{"compound": "orthorhombic iron diselenide", "method": "HSE06", "remark": "doubtful", "calculated minimum direct band gap [eV]": 2.101}
{"compound": "Ge2Sb4Se3Te5", "space_group": "Cm", "system": "two-dimensional (2D) nanosheet, 2 ML", "method": "LDA", "remark": "doubtful: the gap is so narrow that the bands may be crossed or inverted", "calculated minimum direct band gap [eV]": 0.100}
{"compound": "(001)-oriented reidite-type hafnium silicate surface", "system": "7.9 Å thin film", "method": "RPBE", "calculated minimum direct band gap [eV]": 4.653}
{"compound": "antimony tribromide", "space_group": "C2/m", "system": "two-dimensional (2D) nanosheet, thickness 1 layer", "method": "PBE+D3(BJ)", "calculated minimum direct band gap [eV]": 2.652}
{"compound": "Janus SnSSe", "system": "two-dimensional (2D) nanosheet, 3 ML", "method": "HSE06", "calculated minimum direct band gap [eV]": 1.726}
{"compound": "SiGe", "space_group": "Cm", "method": "HSEsol", "calculated minimum direct band gap [eV]": 1.577}
{"compound": "thenardite (sodium sulfate)", "space_group": "Fddd", "system": "(001) facet, 6.2 Å thin film", "method": "WC", "calculated minimum direct band gap [eV]": 5.008}
{"compound": "GeSe2", "space_group": "Fdd2", "system": "(010) surface, 22.1 Å film", "method": "HSE06", "calculated minimum direct band gap [eV]": 1.988, "observed": "bulk GeSe2 (P21/c): band gap = 2.5 eV (crystalline)"}
{"compound": "magnesium metasilicate", "space_group": "Pnma", "method": "HSE06@PBE", "calculated minimum direct band gap [eV]": 7.514, "observed": "MgSiO3 (enstatite, Pbca): band gap = 8.8 eV (300 K, normal-incidence specular reflectance)"}
{"compound": "indium gallium selenide (InGaSe2)", "space_group": "R3m", "system": "two-dimensional (2D) nanosheet, thickness 1 layer", "method": "LDA", "calculated minimum direct band gap [eV]": 1.676}
{"compound": "tungsten molybdenum sulfide (WMoS4)", "space_group": "Cm", "system": "two-dimensional (2D) nanosheet, thickness 1 layer", "method": "HSE06@PBE", "calculated minimum direct band gap [eV]": 2.356, "observed": "bulk WMoS4 (alloy, P63/mmc): smallest direct gap = 1.92 eV (80 K, reflectance)"}
{"compound": "zinc-blende GaSb", "space_group": "F-43m", "system": "(110) surface, 6.6 Å film", "method": "LDA", "remark": "doubtful: the gap is so narrow that the bands may be crossed or inverted", "calculated minimum direct band gap [eV]": 0.470, "observed": "bulk GaSb (F-43m): band gap = 0.8 eV (80 K, optical absorption edge)"}
{"compound": "calcium zinc bismuth fluoride (CaZnBiF)", "space_group": "P4/nmm", "method": "HSE06@PBE", "calculated minimum direct band gap [eV]": 0.705}
{"compound": "tungsten molybdenum telluride (WMoTe4)", "space_group": "C2/m", "method": "PBE0@PBE", "calculated minimum direct band gap [eV]": 2.066}
{"compound": "hafnium zirconium sulfide (Hf4ZrS10)", "space_group": "C2/m", "system": "two-dimensional (2D) nanosheet, thickness 1 layer", "method": "r²SCAN+rVV10", "calculated minimum direct band gap [eV]": 1.510}
{"compound": "gallium aluminum oxide (GaAlO3)", "space_group": "R-3", "system": "(11-20) facet, 7.3 Å thin film", "method": "LDA", "calculated minimum direct band gap [eV]": 2.292, "observed": "GaAlO3 (alloy, R-3c): band gap = 6.45 eV (film, XPS energy-loss onset)"}
{"compound": "InAlO3", "space_group": "R3m", "system": "(11-20) surface, 8.1 Å film", "method": "HSE06@PBE", "calculated minimum direct band gap [eV]": 3.150}
{"compound": "Al5InAs6", "space_group": "Cm", "system": "(010) surface, 6.1 Å film", "method": "PBEsol", "calculated minimum direct band gap [eV]": 0.379}
{"compound": "(110)-oriented B2 potassium chloride surface", "system": "10.9 Å thin film", "method": "HSE06@PBE", "calculated minimum direct band gap [eV]": 5.441, "observed": "bulk KCl (Fm-3m): band gap = 8.5 eV"}
{"compound": "orthorhombic germanium selenide", "system": "two-dimensional (2D) nanosheet, 2 ML", "method": "PBE", "calculated minimum direct band gap [eV]": 1.026, "observed": "GeSe (Pnma): smallest direct gap = 1.52 eV (nanostructure, 4 layers, diffuse reflectance)"}
{"compound": "BP", "space_group": "P63/mmc", "system": "sheet, 5 layers", "method": "rev-vdW-DF2", "remark": "doubtful: the gap is so narrow that the bands may be crossed or inverted", "calculated minimum direct band gap [eV]": 0.045, "observed": "BP (F-43m): smallest direct gap = 4.25 eV (film, photo- and electroreflectance)"}
{"compound": "lithium oxide", "space_group": "Fm-3m", "method": "r2SCAN", "calculated minimum direct band gap [eV]": 6.429}
{"compound": "(0001)-oriented corundum-type gallium oxide surface", "system": "6.8 Å thin film", "method": "HSE06@PBE", "calculated minimum direct band gap [eV]": 4.545, "observed": "bulk Ga2O3 (α (corundum), R-3c): smallest direct gap = 5.3 eV"}
{"compound": "lithium copper chloride (LiCuCl2)", "space_group": "P3m1", "system": "(11-20) facet, 7.8 Å thin film", "method": "r2SCAN", "calculated minimum direct band gap [eV]": 2.763}
{"compound": "Ga2InP2As", "space_group": "Imm2", "method": "PBEsol", "calculated minimum direct band gap [eV]": 0.441}
{"compound": "Cs2SnBr2I4", "space_group": "Imm2", "system": "(110) surface, 19.8 Å film", "method": "HSE06@PBE", "calculated minimum direct band gap [eV]": 1.211, "observed": "Cs2SnBr2I4 (alloy, Fm-3m): band gap = 1.4 eV (film, from diffuse reflectance spectra)"}
{"compound": "B2AsSb", "space_group": "R3m", "system": "(11-20) surface, 8.9 Å film", "method": "LDA", "calculated minimum direct band gap [eV]": 0.570}
{"compound": "alpha-tin monoxide", "space_group": "P4/nmm", "system": "two-dimensional (2D) nanosheet, 2 ML", "method": "PBE+D3", "calculated minimum direct band gap [eV]": 2.183, "observed": "bulk SnO (P4/nmm): smallest direct gap = 2.27 eV"}
{"compound": "α-MoO3", "space_group": "Pnma", "system": "sheet, 2 layers", "method": "vdW-DF2", "calculated minimum direct band gap [eV]": 2.482, "observed": "MoO3 (orthorhombic alpha-MoO3, Pnma): smallest direct gap = 3.2 eV (nanostructure, diffuse reflectance spectroscopy)"}
{"compound": "(0001)-oriented beta-silicon nitride surface", "system": "7.3 Å thin film", "method": "SCAN", "calculated minimum direct band gap [eV]": 2.290, "observed": "bulk Si3N4 (Fd-3m): band gap = 5.05 eV"}
{"compound": "(001)-oriented tetragonal lead tungstate surface", "system": "9.0 Å thin film", "method": "PBE0@PBE", "calculated minimum direct band gap [eV]": 5.259, "observed": "bulk PbWO4 (scheelite, I41/a): band gap = 3.9 eV"}
{"compound": "rock-salt barium sulfide", "space_group": "Fm-3m", "method": "HSE06", "calculated minimum direct band gap [eV]": 3.167, "observed": "smallest direct gap = 3.94 eV (NaCl structure, 2 K, at X)"}